orthorhombic HfTa2C3 in #71 (biaxially strained by -1.5% in the (001) plane ({110} in cubic notation)) was studied in DFT (LDA), where its density of states within about 0.4 eV of the Fermi level equals 0.267 states/eV per atom.
Within DFT-PBE, TiRu2 in I41/amd is found to have a density of states within about 0.4 eV of the Fermi level of 1.076 states/eV per atom.
1T-FeI2 was studied in DFT (LDA), where its density of states within about 0.4 eV of the Fermi level equals 1.126 states/eV per atom, its spin polarisation near the Fermi level equals -96.59 % and its largest spin moment on one atom equals 3.438 μB. Experimentally, it has an ordered moment of 3.7 μB (for Fe).
A neutral C vacancy (site 1 of 2) in Si5C4Ge in Cm (30-atom cell) was studied in DFT (LDA), where its density of states within about 0.4 eV of the Fermi level equals 0.114 states/eV per atom.